With MACE-MPA-0 (machine-learned potential), we obtain for YSc3In2N6 [Cm, No. 8] an energy of formation of -1.15 eV/atom.
Measurements on LaTaO4 (Cmc21) find a volume of 13.72 Å³/atom (diffraction). With PBEsol, we obtain for lanthanum orthotantalate (LaTaO4) [P2_1/c, No. 14] a volume of 14.0 Å³/atom.
With PBE, we obtain for Sc2InGa3N6 [Cm, No. 8] (remark: doubtful) a hole mass (harmonic mean over directions) of 0.683 m_e.
With HSE06@PBE, we obtain for TaNbO5 [Pmn2_1, No. 31] a computed band gap of 3.99 eV.
Calculations on PdFePt3Ni3 [P-4m2] with r²SCAN yield a density of states within about 0.2 eV of the Fermi level of 0.694 states/eV per atom, a spin polarisation near the Fermi level of -52.84 % and a largest spin moment on one atom of 3.327 μB.
Calculations on ordered CuIn0.5Ga0.5O2 [P-3m1, No. 164] (biaxially strained by +1.6% in the (10-10) plane) with PBE yield a volume of 13.0 Å³/atom.
With vdW-DF-C09, we obtain for Ag2In [P6_3/mmc, No. 194] a volume of 18.7 Å³/atom.
Calculations on TiGeSi [F222, No. 22] (-2% uniaxial deformation along [001]) with PET-OMat-S (machine-learned potential) yield a volume of 15.0 Å³/atom.
With PBE, we obtain for Mn2GaAlSn2 [P4mm] (no spin) a computed band gap of 0.00 eV.
Calculations on TaNbS5 [Amm2] with r²SCAN yield a computed band gap of 0.00 eV.
With r²SCAN, we obtain for K2NiF4-type Sr2MnO4 (-2% uniaxial deformation along [110]) (remark: doubtful) a mean electron mass of 0.38 m_e.
When SrRuO3 (orthorhombic perovskite, Pnma) at ambient pressure is measured, the density is 6518 kg/m³. With PBEsol, we obtain for cubic monostrontium ruthenate (at p = 2.5 GPa) a lattice constant a of 3.894 Å, a density of 6.657 g/cm³, a mean distance to the nearest neighbour of 2.108 Å, a shortest distance from O to its first shell of neighbours of 1.947 Å, a longest distance from O to its first shell of neighbours of 1.947 Å and a change in volume of -1.307 %.
Calculations on ordered Zr0.5Ti0.5N [P4/mmm, No. 123] (biaxially strained by -0.8% in the (001) plane) with PBEsol yield a density of states within about 0.2 eV of the Fermi level of 0.399 states/eV per atom, a mean Fermi velocity of 7.560 10⁵ m/s, an energy relative to the unstrained cell of 3.145 meV/atom and a mean in-plane stress, positive in tension of -5.706 GPa.
Calculations on Ta3Al5 [Pmmm, No. 47] (biaxially strained by +1.2% in the (010) plane) with r²SCAN yield a longest distance from Al to its first shell of neighbours of 2.999 Å and a strain normal to the (010) plane of -1.223 %.
With r²SCAN, we obtain for CoNiSi4 [R-3m, No. 166] (+2% biaxial strain parallel to (0001), zero out-of-plane strain) a mean distance to the nearest neighbour of 2.314 Å, a shortest distance from Ni to its first shell of neighbours of 2.357 Å and a longest distance from Ni to its first shell of neighbours of 2.361 Å.
Calculations on In2GaAsSb2 [P3m1, No. 156] (at p = 3 GPa) with PET-OMat-S+D3(BJ) (machine-learned potential) (remark: without LO-TO splitting) yield a top optical phonon of 225 cm-1.
Calculations on Sr2HfTiO6 [Amm2] (-1.6% biaxial strain in the (001) plane) with PBEsol (remark: doubtful) yield a mean electron mass of 2.25 m_e.
With rVV10, we obtain for a nanosheet of hafnium(IV) sulfide (HfS2) (lattice parameters set to HfSe2 values) an electron affinity of 5.07 eV.
With PBEsol, we obtain for PbAs2O6 [P-31m, No. 162] (at p = 5 GPa) a change in volume of -3.855 %.
Calculations on YSc2N3 [P4/mmm, No. 123] (biaxially strained by +0.75% in the (100) plane) with HSE06 yield a computed band gap of 0.86 eV.
In the lab, unstrained CdS (P63mc) shows a volume of 25.12 Å³/atom (diffraction). With PBE+D3, we obtain for wurtzite CdS [P63mc] (+2.4% uniaxial strain along [0001]) a volume of 25.4 Å³/atom.
With PBE, we obtain for ordered Sn0.125Si0.875C [R3m, No. 160] (remark: doubtful: it includes the strain energy of another functional's geometry) an energy of formation of -0.05 eV/atom.
With GFN1-xTB (tight binding), we obtain for ordered In0.25Al0.75As [P-4m2, No. 115] a lowest optical phonon at the zone centre (negative if imaginary) of -34.06 cm⁻¹.
Calculations on GaIn5N6 [Amm2, No. 38] with PET-MAD-S 1.6 (machine-learned potential) yield a volume of 14.2 Å³/atom.